Computed values

r²SCAN run on Mn2CoGe [F-43m], sheared by +1.5% between the [110] and [001] axes (remark: doubtful: the run may have ended in a false, metastable or unconverged electronic or spin state; without LO-TO splitting) finished: highest Γ-point phonon frequency = 275 cm⁻¹
r²SCAN0+SOC run on Na2WO4 [I-42m] finished: theoretical band gap = 7.40 eV
HSE06 run on SrTiPt2Ga [I-4m2], -1.5% biaxial strain in the (001) plane finished: theoretical band gap = 0.00 eV
SCAN run on Mo3CP2 [R32] finished: E_form = -0.30 eV/atom
PET-OMat-S (machine-learned potential) run on LaFe2In2B [P4/mmm] finished: average volume per atom = 17.6 A^3/atom
LDA+U run on SrCoO6Cl [P312] finished: bulk modulus = 137 GPa
optPBE-vdW run on CaPtLi2 [P4/mmm], constrained to the CaPtAu2 lattice finished: D(E) averaged from about 0.2 eV below to about 0.2 eV above EF = 0.350 states/eV per atom, polarization-averaged intraband plasma energy = 4.402 eV, ωp (basal plane) = 3.748 eV, Drude plasma energy ħω_p along the c axis = 5.480 eV, ⟨ρλ⟩ (orientational average) = 16.75 10⁻¹⁶ Ω m², resistivity–mean free path product in the basal plane = 24.47 10⁻¹⁶ Ω m²
HSE06 run on Rb3AuI2 [Immm] finished: unit cell dimension a = 5.198 Å, lattice parameter b = 7.375 Å, lattice constant c = 15.61 Å, ρ_calc = 3.924 g/cc, ⟨dNN⟩ = 3.653 Å
PBEsol run on Cd2Zn2SeTe3 [Cm] finished: lowest zone-center optical phonon frequency (negative if imaginary) = 31.15 cm⁻¹
HSE12 run on MgLaY [I4mm], sheared by +3.38% between the [110] and [001] axes finished: theoretical band gap = 0.00 eV
r²SCAN+D3(BJ)-ATM run on BaGa2SeSTe2 [Ama2] finished: hole conductivity effective mass (directional harmonic mean) = 0.635 m₀
PBEsol run on Sc3TiIn4 [I4/mmm] finished: bulk modulus = 80 GPa
rVV10 run on Ga4Se3S [P63mc], +1.2% isotropic strain within the (0001) plane finished: lowest zone-center optical phonon frequency (negative if imaginary) = 12.69 cm⁻¹
r²SCAN run on CdGaAlSeS2Te [P1] finished: lowest zone-center optical phonon frequency (negative if imaginary) = 59.80 cm⁻¹, ε∞ (isotropic average) = 6.002, orientationally averaged refractive index in the long-wavelength limit = 2.450
PBEsol run on B19 VPt [Pmma] finished: unit cell dimension a = 4.353 Å, lattice parameter b = 2.669 Å, lattice constant c = 4.745 Å, ρ_calc = 14.82 g/cc, ⟨dNN⟩ = 2.651 Å; vs experiment: a = 4.413, b = 2.693, c = 4.767 Å (X-ray powder diffraction, on the paper's own axes)
HSE06 run on Mg3Hg2Te5 [R3m], at 4 GPa finished: relative volume variation = -8.279 %
SOGGA run on Be2SrAs2 [P-3m1] (remark: without LO-TO splitting) finished: highest Γ-point phonon frequency = 469 cm⁻¹
mBJ run on AuIrS2 [R-3m], +2% uniaxial strain along [0001], other dimensions held finished: theoretical band gap = 1.60 eV
PBEsol run on In4PAsSb2 [Pmm2], at p = 6 GPa (remark: without LO-TO splitting) finished: highest Γ-point phonon frequency = 326 cm⁻¹
PBEsol run on Ga2Te3 [Cc] finished: E_form = -0.27 eV/atom; vs experiment: Ga2Te3 (α, F-43m): formation enthalpy = -239 kJ/mol
vdW-DF3-opt1 run on BaPtInSn2 [Imm2] finished: E_form = -0.69 eV/atom
HSE03 run on Fr2AgGaF6 [Fm-3m], +0.75% biaxial strain in the (111) plane finished: theoretical min. direct gap = 4.567 eV, total energy per atom referenced to zero strain = 0.413 meV atom⁻¹, average in-plane stress (σxx + σyy)/2 (tensile > 0) = 0.486 GPa
PBEsol run on BiSb5O8S [P1] finished: transverse wave speed cT in a polycrystalline solid = 1.886 km/s, Debye temperature derived from elastic moduli = 239.1 K
MGGAC run on Y3CuO6 [P-1] finished: conduction-band effective mass = 2.11 m₀
SCAN+rVV10 run on AgHg2InSe4 [I-42m] finished: average volume per atom = 28.2 A^3/atom
r²SCAN run on MgHfPd2 [Fm-3m], +3% equibiaxial strain in (111), other strain components zero finished: D(E) averaged from about 0.2 eV below to about 0.2 eV above EF = 0.561 states/eV per atom, average Fermi velocity = 6.360 10⁵ m/s, total energy per atom referenced to zero strain = 27.58 meV atom⁻¹, average in-plane stress (σxx + σyy)/2 (tensile > 0) = 8.043 GPa
RS-DDH run on WO3 [P4/nmm], -2.4% biaxial strain in the (100) plane finished: theoretical band gap = 1.88 eV; vs experiment: unstrained WO3 (P21/c): band gap = 2.7 eV (indirect)
PBEsol run on BaSnWO6 [P312] finished: Debye temperature derived from elastic moduli = 312.7 K
optPBE-vdW run on Ag2Ga2SSe3 [C2] finished: E_form = -0.48 eV/atom
PBEsol run on LaP2O4I [P4/mmm] finished: lowest zone-center optical phonon frequency (negative if imaginary) = -477.3 cm⁻¹
r²SCAN run on BaPt4Cd [F-43m], -1% isotropic strain within the (001) plane finished: average volume per atom = 19.4 A^3/atom
MS1 run on Ca2HfOS3 [Immm] finished: E_form = -2.28 eV/atom